InCuNi2 in I-4m2, No. 119 | PBEsol | bulk modulus B 164 GPa
infinite-layer SrCuO2 in P4/mmm | r²SCAN | bulk modulus B 124 GPa
Ac4N2Te3 in C2/m, No. 12 | PBEsol (remark: without LO-TO splitting) | maximum zone-center phonon frequency (no LO-TO splitting) 528 cm-1
HfGa2MgO6 in R3, No. 146, +1.2% uniaxial strain along [11-20] | AK13 | calculated E_g 4.8 eV
Al2In3P4Sb in Imm2, No. 44, on the lattice of In3Al2P4As | HSE06 | calculated E_g 1.2 eV
CoIrTa in P63/mmc, No. 194 | PBEsol | bulk modulus B 303 GPa
HfCdO3 in R-3, No. 148, +2.4% biaxial strain in the (10-10) plane | PET-OMAD-S (machine-learned potential) | V/N 13 Å³ per atom
VCrBa2SO5 in I4mm, No. 107, on the lattice of Ba2CrNbSO5 | r²SCAN | largest atomic spin magnetic moment 2.672 μ_B
rock-salt ZnO in Fm-3m, +0.5% uniaxial strain along [001] | rigid-ion Morse (force field) | min. optical phonon freq. at Γ (imag. as negative) 311.8 cm-1
SrInBi in P3m1 | r²SCAN (remark: doubtful: the gap is so narrow that the bands may be inverted) | orientationally averaged effective hole mass (harmonic average) 0.199 m_e
InB4NAs4 in R3m, No. 160, +1.2% biaxial strain in the (10-10) plane | PBE0 | calculated E_g (direct) 1.478 eV | energy difference ΔE with respect to the unstrained lattice 4.260 meV/atom | mean in-plane normal stress in the tension-positive convention 3.962 GPa
MgAl2Se4 in P-42m | HSE06 | calculated E_g 3.1 eV
CsCuC2 in P42/mmc, -0.75% uniaxial strain along [110] | PBEsol+D3 | calculated E_g 1.6 eV
ordered Mg0.25Zn0.75Se in P-43m, No. 215, on the lattice of MgZn3S4 | WC | calculated E_g 2.3 eV
Au2HgSnSSe3 in Cm, on the lattice of Ag2HgSnSSe3 | v2-sregTM | calculated E_g 0.0 eV
rhombohedral BaTiO3 in R3m | SevenNet-l3i5 (machine-learned potential) | V/N 14 Å³ per atom; vs measured: volume = 12.84 Å³/atom (diffraction)